Computed values

## Nb2MoSe2Te4 (P3m1), S substituting for Te (site 3 of 4), 1 in 16
r2SCAN+rVV10 results
substitution energy: -1.39 eV

## GaSe (Fm-3m)
r2SCAN results
theoretical band gap: 0.00 eV
experimental value: GaSe (phase not stated): band gap 2.13 eV (0 K)

## Co1 In3 Y8 (No. 186), neutral Co_In center, 24-atom cell, chemical potentials of the pure elements
r2SCAN results
defect formation energy: 2.32 eV

## As1 Rh1 Sr1 (No. 194), (11-20)-oriented surface, 4.2 Å thick film
r2SCAN results
density of states within about 0.2 eV of the Fermi level: 0.628 states/eV per atom

## scheelite-type CsTcO4
SOGGA results
remark: doubtful: it includes the strain energy of another functional's geometry
energy of formation: -1.76 eV per atom

## Al4TiGeO10 (Amm2), Si substituting for Al (site 2 of 2), 8.33% Si
r2SCAN+rVV10 results
net spin moment of the cell: 1 μB
largest spin moment on one atom: 0.426 μB

## Ge2 La1 Li1 (No. 62), neutral V_Ge center (4-fold site), 32-atom host supercell
HSE12s results
density of states within about 0.4 eV of the Fermi level: 0.254 states/eV per atom

## Al3 Co1 Sc3 Sn2 (No. 189), (10-10)-oriented surface, 18.0 Å thick film
HSE06 results
theoretical band gap: 0.00 eV

## Co1 Cu1 Ni1 (No. 129)
r2SCAN results
density of states within about 0.2 eV of the Fermi level: 0.676 states/eV per atom
spin polarisation near the Fermi level: -58.35 %
largest spin moment on one atom: 1.956 μB

## Ga1 In1 S1 Te1 (No. 6)
rev-vdW-DF2 results
remark: doubtful: the gap is so narrow that the bands may be inverted
mean electron mass: 0.16 electron masses

## Ag5 Cu1 Sc6 (No. 71), neutral V_Sc center (next to 7 Ag, 1 Cu and 6 Sc), 24-atom host supercell
r2SCAN results
mean outward shift of the defect site's first shell of neighbours: 0.049 Å
largest shift of a host atom: 0.799 Å

## zero-dimensional perovskite Cs4PbBr6 (R-3c), Cu substituting for Pb, 1 in 4
r2SCANh results
theoretical widest gap near the Fermi level: 2.963 eV
theoretical gap between filled and empty levels: 1.918 eV
net spin moment of the cell: 1 μB
largest spin moment on one atom: 0.554 μB
experimental value: undoped Cs4PbBr6 (R-3c): optical gap 3.6 eV (powder, 295 K, diffuse reflectance)

## Al2 Cu2 Nb1 Ta1 (No. 38), neutral V_Nb center, 36-atom cell, chemical potentials of the pure elements
r2SCAN results
defect formation energy: 3.19 eV

## GeTe (P3m1), sheet, 2 layers
vdW-DF-C09 results
remark: doubtful
electron affinity: 4.25 eV
experimental value: GeTe (R3m): electron affinity 4.2 eV (2e+20 carriers per cm³, from Al-Al2O3-GeTe junction, tunnelling)

## Ti3Al2 (R-3m), neutral C interstitial, 35-atom cell
PBEsol results
density of states within about 0.4 eV of the Fermi level: 0.905 states/eV per atom
spin polarisation near the Fermi level: -0.41 %
net spin moment of the cell: 5.492 μB
largest spin moment on one atom: 0.522 μB

## AlCl3 (R-3), sheet, 3 layers
r2SCAN+rVV10 results
electron affinity: 2.14 eV